Within DFT (PBE), HfNbO4 [I41/amd] (+1.5% biaxial strain in the (100) plane, other dimensions held) is found to have a computed band gap E_g of 0.00 eV.

tetragonal SrPbTi2O6 [No. 99] was studied in DFT (PBEsol) (remark: doubtful), where its effective mass of electrons equals 0.63 mₑ.

Within DFT (PBE), tetragonal ordered Cd0.5Zn0.5O [No. 115] is found to have a lattice constant a of 3.424 Å, a cell length c of 4.968 Å, a ρ_calc of 5.981 g cm⁻³ and an average nearest-neighbour interatomic distance of 2.069 Å.

trigonal TaZr5C4Si2 [No. 164] was studied in PET-OMat-S (machine-learned potential) (remark: without LO-TO splitting), where its highest optical phonon frequency at Γ equals 621 1/cm.

Within DFT (PBEsol), hexagonal LaIr3Ge2 [No. 191] ([1-100] axis strained uniaxially by -1.5%) is found to have a lattice constant a of 5.573 Å, a cell length c of 3.819 Å, a ρ_calc of 13.79 g cm⁻³, an average nearest-neighbour interatomic distance of 2.615 Å, a shortest Ir–neighbor distance in the first coordination shell of 2.491 Å and a maximum first-shell Ir–neighbour separation r_max of 2.824 Å.

Within MACE-MPA-0+D3(BJ) (machine-learned potential), Ba2SrTi3O9 [P-3m1] is found to have a bulk modulus of 181 GPa.

BaSr2Hf3O9 [P-3m1] (on the lattice of BaSr2Ti3O9) was studied in DFT (PBE), where its computed band gap E_g equals 3.94 eV.

Within DFT (PBEsol), tetragonal Ta6RhPt [No. 123] (in the unit cell of W6RhPt) is found to have a DOS near E_F (about ±0.2 eV) of 0.921 states/eV per atom.

Within DFT-LDA, rhombohedral InBi [No. 166] is found to have a DOS near E_F (about ±0.2 eV) of 0.614 states/eV per atom and an average Fermi velocity of 10.50 10⁵ m/s.

Within DFT (PBEsol), orthorhombic Ag3Cd [No. 58] is found to have a lattice constant a of 4.981 Å, a cell length b of 9.466 Å, a cell length c of 2.942 Å, a ρ_calc of 10.44 g cm⁻³, an average nearest-neighbour interatomic distance of 2.890 Å and a shortest Ag–neighbor distance in the first coordination shell of 2.889 Å.

Within DFT (PBEsol), tetragonal PbTiO3 [P4mm] (-1.6% uniaxial strain along [110]) is found to have a lattice constant a of 3.833 Å, a cell length c of 4.355 Å, a ρ_calc of 7.868 g cm⁻³, an average nearest-neighbour interatomic distance of 1.987 Å, a shortest Pb–neighbor distance in the first coordination shell of 2.489 Å and a maximum first-shell Pb–neighbour separation r_max of 2.787 Å. In experiments on unstrained PbTiO3 (macedonite, tetragonal perovskite, P4mm), the density is 7.82 g/cm³. In experiments on unstrained PbTiO3 (tetragonal perovskite, P4mm), a = 3.9, c = 4.142 Å (298 K, X-ray powder diffraction).

orthorhombic Nb3VO8 [No. 65] was studied in DFT (PBEsol), where its DOS near E_F (about ±0.4 eV) equals 0.488 states/eV per atom, its spin polarization P close to the Fermi level equals 28.46 % and its maximum site-projected spin moment equals 1.860 Bohr magnetons.

trigonal InAl5N6 [No. 156] was studied in PET-MAD-S 1.6 (machine-learned potential), where its cell volume per atom equals 11.2 Å^3/atom.

Within DFT (PBE), rhombohedral CuFeHf2O6 [No. 146] is found to have a magnetic moment of 0.50 μ_B/atom.

Within DFT (PBEsol), trigonal ZrMoCN [No. 156] ([0001] axis strained uniaxially by +1.5%) is found to have a DOS near E_F (about ±0.2 eV) of 0.665 states/eV per atom, an average Fermi velocity of 3.315 10⁵ m/s, a strain energy of 2.560 meV atom⁻¹ and a σ_uniaxial (tensile > 0) of 5.270 GPa.

Within GFN1-xTB (tight binding), monoclinic ordered AlP0.75As0.25 [No. 8] is found to have a cell volume per atom of 21.4 Å^3/atom.

Within PET-OMat-S (machine-learned potential), Pt3NiGe2Si2 [Pm] (+1.2% biaxial strain in the (001) plane) is found to have a strain energy of 2.983 meV atom⁻¹ and a mean in-plane stress (negative in compression) of 2.543 GPa.

TiNbCN [R3m] was studied in DFT (PBEsol), where its DOS near E_F (about ±0.2 eV) equals 0.348 states/eV per atom and its average Fermi velocity equals 6.282 10⁵ m/s.

tetragonal HgCuSTe [No. 115] was studied in MACE-MPA-0 (machine-learned potential), where its cell volume per atom equals 26.1 Å^3/atom.

Within DFT-LDA, trigonal Al2NP [No. 156] (-1% biaxial strain parallel to (0001)) is found to have a computed band gap E_g of 0.00 eV.

WTiSeTe3 [P3m1] (at 1 GPa) was studied in rev-vdW-DF2, where its dilatation ΔV/V equals -3.402 %.

6H-SiC ((0001)-plane biaxial strain: +1.6%, cell clamped out of plane) was studied in PBE+D3(BJ), where its computed band gap E_g equals 1.98 eV. Measurements on unstrained SiC (6H, P63mc) find a band gap of 3.0 eV (UV-Vis-NIR transmission).

Within DFT-LDA, tetragonal ordered CdS0.8Te0.2 [No. 87] is found to have a ΔE_f of -0.49 eV atom⁻¹.

tetragonal ZrSnSe4 [No. 115] (pressure: 3 GPa) was studied in PET-OMAD-S (machine-learned potential), where its cell volume per atom equals 23.5 Å^3/atom.